| formula | space group | case | functional | remark | result | experiment |
|---|---|---|---|---|---|---|
| Ag1 Ba1 Bi1 Pd1 Sb1 | Pma2 | at 1.5 GPa | r2SCAN | - | density of states within about 0.4 eV of the Fermi level 0.384 states/eV per atom | - |
| Rh2Pt2Ni3Al7 | P4/mmm | - | MACE-MPA-0 (machine-learned potential) | - | volume 13.2 Å³ per atom | - |
| Co9 Ta2 Ti1 | R3m | - | revTPSS | - | density of states within about 0.4 eV of the Fermi level 1.118 states/eV per atom | - |
| As1 B2 K1 O6 | R-3 | on the lattice of KB2SbO6 | r2SCAN | - | shear modulus (Hill average) 41.58 GPa; Young's modulus (Hill average) 96.82 GPa; elastic constant C11 216.5 GPa; elastic constant C12 22.75 GPa; elastic constant C13 11.17 GPa | - |
| Pt6Ag2Zn | Fmmm | - | HISS | - | volume 15.3 Å³ per atom | - |
| La1 N1 O2 Zr1 | Imma | - | r2SCAN+rVV10 | doubtful: it includes the strain energy of another functional's geometry | energy relative to the Pmma structure -86.55 meV/atom | - |
| Ag1 Co2 Nb1 | P4/mmm | P4/mmm order with 33% unlike pairs | r2SCAN | - | volume 13.8 Å³ per atom | - |
| Bi2 Co1 Fe1 O8 | Cmmm | at 3 GPa | LAK | - | density of states within about 0.4 eV of the Fermi level 0.240 states/eV per atom; spin polarisation near the Fermi level -46.28 %; largest spin moment on one atom 2.706 μB | - |
| Ge1 Pt6 Si2 | Fmmm | +1.6% biaxial strain in the (001) plane | r2SCAN | - | longest distance from Si to its first shell of neighbours 2.507 Å; strain normal to the (001) plane -0.939 % | - |
| Ga4 Ge1 S1 Te6 | P-3m1 | on the lattice of GeIn4STe6 | r2SCAN+rVV10 | - | density of states within about 0.4 eV of the Fermi level 0.398 states/eV per atom | - |
| diindium trisulfide | P21/m | - | SOGGA | - | volume 22.8 Å³ per atom | In2S3 (R-3c): volume 21.83 Å³/atom (diffraction) |
| W2MoSiC4 | P3m1 | P3m1 order with 40% unlike pairs | HSE06 | doubtful: it includes the strain energy of another functional's geometry | energy relative to the P3m1 order with 20% unlike pairs 4.511 meV/atom | - |
| N1 Ru1 Zr2 | Immm | - | PBEsol | - | density of states within about 0.2 eV of the Fermi level 0.945 states/eV per atom; mean Fermi velocity 2.630 10⁵ m/s | - |
| Ag2 O4 Si1 Zn1 | Pc | +1.6% biaxial strain in the (001) plane | r2SCAN | - | mean electron mass 0.34 electron masses | - |
| Pt1 Sn1 Te6 Ti1 | Cm | - | sX-LDA | - | calculated band gap 0.20 eV | - |
| ordered Hg0.25Zn0.75S0.25Te0.75 | R3m | -0.75% biaxial strain in the (0001) plane | HSE06 | - | calculated band gap 0.51 eV | - |
| Co1 Ru2 | Cmcm | - | PBEsol | - | elastic Debye temperature 563.9 K | - |
| S1 Te2 Zn3 | P3m1 | -0.5% uniaxial strain along [1-100] | HSE06 | - | volume 25.8 Å³ per atom | - |
| Mn1 Se3 V1 | P21/m | - | r2SCAN | - | largest spin moment on one atom 3.800 μB | - |
| Co2 In1 Mn1 | Fm-3m | - | PBEsol | - | volume 12.8 Å³ per atom | - |
| C8H18N2O4 | C2/m | - | HSE06+D3(BJ) | - | mean electron mass 2.82 electron masses | - |
| Be1 C1 N2 | I-42d | - | BEEF-vdW | - | bulk modulus 102 GPa | - |
| silicon(IV) fluoride | C2/c | +2% biaxial strain in the (001) plane, other dimensions held | rVV10 | - | energy relative to the unstrained cell 0.829 meV/atom; mean in-plane stress, positive in tension 0.435 GPa | - |
| MnNi6 | C2/m | - | MEAM (force field) | - | bulk modulus 181 GPa | - |
| K1 Rh1 Se2 | R-3m | -1% uniaxial strain along [0001] | MVS | - | mean electron mass 0.38 electron masses | - |
| Pb1 Pt6 Ta1 | Amm2 | - | r2SCAN | - | density of states within about 0.4 eV of the Fermi level 0.493 states/eV per atom; energy relative to the P4/mmm order 19.97 meV/atom | - |
| alpha-oxygen | - | -1% uniaxial strain along [010] | rVV10 | doubtful: a reported test of magnetic order or of stability may not show what is said of it | net moment 1.00 μB per atom | - |
| Al1 O1 Sc3 | Pm-3m | - | PBEsol | - | lowest optical phonon at the zone centre (negative if imaginary) 230.5 cm⁻¹ | - |
| Cl5 Hf2 O1 | I4/mmm | -1% biaxial strain in the (001) plane | r2SCAN | - | lattice constant a 6.929 Å; lattice constant c 8.949 Å; density 4.253 g/cm³; mean distance to the nearest neighbour 2.276 Å; shortest distance from O to its first shell of neighbours 1.930 Å; longest distance from O to its first shell of neighbours 1.930 Å | - |
| Cs2 Ni1 Rh2 S4 | Cmcm | - | PBEsol+DMFT | - | calculated band gap 0.00 eV | - |
| Fe1 Ni3 V2 | P4/mmm | - | PBEsol | - | volume 11.2 Å³ per atom | - |
| GeH4 | C2/c | at 2 GPa | LDA | - | hole mass (harmonic mean over directions) 0.512 m_e | - |